{"formula": "trigonal Al2EuGe2", "sg": "P-3m1, trigonal", "xc": "DFT-r2SCAN", "remark": "the magnetic order is undecided", "net moment [μB per atom]": 1.39, "lab value": "saturation moment per atom 1.4 μB (trigonal CaAl2Si2-type, single crystal, 2 K, isothermal magnetization)"}
{"formula": "monoclinic Sn2RbF5", "sg": "P2_1/m, monoclinic", "xc": "r2SCAN+rVV10", "net moment [μB per atom]": 0.00}
{"formula": "M-fergusonite TaSmO4", "xc": "DFT-r2SCAN", "remark": "4f moments left out", "net moment [μB per atom]": 0.00}
{"formula": "CsPt2Ge", "sg": "R-3m", "xc": "DFT-PBE", "net moment [μB per atom]": 0.00}
{"formula": "monoclinic BiHg2O4B", "sg": "Cm, monoclinic", "xc": "r2SCAN+rVV10", "net moment [μB per atom]": 0.00}
{"formula": "pyrochlore Ti2Y2O7", "sg": "Fd-3m, cubic", "xc": "DFT-r2SCAN", "net moment [μB per atom]": 0.00}
{"formula": "Heusler Pd2TiSn", "sg": "Fm-3m", "xc": "r2SCAN+rVV10", "net moment [μB per atom]": 0.00}
{"formula": "La2YGaO6", "sg": "Cmc21", "xc": "DFT-r2SCAN", "net moment [μB per atom]": 0.00}
{"formula": "tetragonal BaSiAs2", "sg": "I-42d, tetragonal", "xc": "DFT-r2SCAN", "net moment [μB per atom]": 0.00}
{"formula": "tetragonal La2BaO2F4", "sg": "P4/nmm, tetragonal", "xc": "r2SCAN+rVV10", "net moment [μB per atom]": 0.00}
{"formula": "tetragonal ThNH", "sg": "P4_2/mmc, tetragonal", "xc": "r2SCAN+rVV10", "net moment [μB per atom]": 0.00}
{"formula": "BaCN2", "sg": "Pnnm", "xc": "DFT-r2SCAN", "net moment [μB per atom]": 0.00}
{"formula": "D03 Mg3Pr", "xc": "DFT-r2SCAN", "remark": "4f moments left out", "net moment [μB per atom]": 0.00}
{"formula": "hexagonal La3WO9B", "sg": "P6_3, hexagonal", "xc": "DFT-r2SCAN", "net moment [μB per atom]": 0.00}
{"formula": "tetragonal Pb4RhCs", "sg": "P4/nbm, tetragonal", "xc": "DFT-PBE", "net moment [μB per atom]": 0.00}
{"formula": "tetragonal ScGeSbO6", "sg": "P4_2nm, tetragonal", "xc": "DFT-r2SCAN", "net moment [μB per atom]": 0.00}
{"formula": "cubic Rh2CdO4", "sg": "Fd-3m, cubic", "xc": "DFT-r2SCAN", "net moment [μB per atom]": 0.00}
{"formula": "monoclinic BeRb2O2", "sg": "P2_1/c, monoclinic", "xc": "DFT-r2SCAN", "net moment [μB per atom]": 0.00}
{"formula": "monoclinic Ca3Ag3K2Br11", "sg": "Cm, monoclinic", "xc": "r2SCAN+rVV10", "net moment [μB per atom]": 0.00}
{"formula": "rhombohedral GdKO2", "sg": "R-3m, rhombohedral", "xc": "DFT-r2SCAN", "net moment [μB per atom]": 0.00}
{"formula": "VCoAs", "sg": "Pnma", "xc": "DFT-r2SCAN", "net moment [μB per atom]": 0.00}
{"formula": "rhombohedral BiAc2I2", "sg": "R-3m, rhombohedral", "xc": "vdW-DF3-opt2", "net moment [μB per atom]": 0.00}
{"formula": "NaCuSe", "sg": "P4/nmm", "xc": "DFT-r2SCAN", "net moment [μB per atom]": 0.00}
{"formula": "rhombohedral Y2NBr2", "sg": "R-3m, rhombohedral", "xc": "rev-vdW-DF2", "net moment [μB per atom]": 0.00}